First-principles data

Task: estimate the HSE06 result for the neutral As_Ga defect (site 3 of 3) in In4Ga3PAs6 in P1 (cell size N_atoms = 28).
Answer: calculated widest gap near the Fermi level 0.384 eV and calculated gap between filled and empty levels 0.384 eV

Q: What does HSE06 give for hexagonal K3Bi in P63/mmc?
A: The calculated widest gap near the Fermi level is 0.480 eV and the calculated gap between filled and empty levels is 0.480 eV.

Q: What does vdW-DF3-opt2 give for the neutral Ga_Te defect (site 3 of 3) in SbGaTe3 in P-1 (cell size N_atoms = 30)?
A: The calculated widest gap near the Fermi level is 0.240 eV and the calculated gap between filled and empty levels is 0.000 eV.

Q: What does GW (G0W0@r2SCAN) give for the Mg_Mo defect in scheelite-type barium molybdate in I41/a (1/4 substitution) (remark: doubtful: the result may owe much to the strain of another method's geometry)?
A: The calculated widest gap near the Fermi level is 2.992 eV and the calculated gap between filled and empty levels is 2.992 eV.
Measurements on undoped BaMoO4 (scheelite, I41/a) find an optical gap of 4.5 eV (powder, ball-milled 5 h at 500 rpm, crystallite size 24 nm, UV-Vis absorption).

Q: What does HSE06 give for Rh substituting for W in wolframite-type MgWO4 in P2/c (1 in 8)?
A: The calculated widest gap near the Fermi level is 2.119 eV, the calculated gap between filled and empty levels is 2.119 eV, the net spin moment of the cell is 3 μB and the largest spin moment on one atom is 1.163 μB.
When undoped MgWO4 (wolframite, P2/c) is measured, the band gap is 4.06 eV (direct, optical absorption).

Q: What does HISS give for a neutral He interstitial in LuBiO4 in C2/c (24-atom cell)?
A: The calculated widest gap near the Fermi level is 3.311 eV and the calculated gap between filled and empty levels is 3.119 eV.

Q: What does HSE06 give for a neutral Mg-on-Au antisite in MgAu2O4 in C2/c (28-atom cell) (remark: doubtful: a hybrid seldom loses a moment, so this one has probably kept a false state from its start)?
A: The calculated widest gap near the Fermi level is 2.749 eV, the calculated gap between filled and empty levels is 0.000 eV, the net spin moment of the cell is 0.000 μB and the largest spin moment on one atom is 0.089 μB.

Q: What does PBEsol give for the neutral V_Br defect in RbBrCl2 in P63/mmc (cell size N_atoms = 32)?
A: The calculated widest gap near the Fermi level is 2.542 eV and the calculated gap between filled and empty levels is 0.000 eV.

Task: estimate the HSE06 result for the P_O defect in ilmenite-type lithium niobate (1/24 substitution) (remark: doubtful).
Answer: calculated widest gap near the Fermi level 1.947 eV
When undoped LiNbO3 (R3c) is measured, the band gap is 3.97 eV (optical absorption edge).

Q: What does B1WC give for In2Al2PAs3 in P3m1?
A: The calculated widest gap near the Fermi level is 1.351 eV and the calculated gap between filled and empty levels is 1.351 eV.

Task: estimate the DD-RSH-CAM result for ordered Sn0.25Ge0.75O2 in Pmmm.
Answer: calculated widest gap near the Fermi level 4.690 eV and calculated gap between filled and empty levels 4.690 eV

Q: What does HSE06 give for the Te_I defect (site 1 of 2) in Na2SrSnI6 in R3 (1/18 substitution)?
A: The calculated widest gap near the Fermi level is 2.499 eV, the calculated gap between filled and empty levels is 0.840 eV, the net spin moment of the cell is 1 μB and the largest spin moment on one atom is 0.315 μB.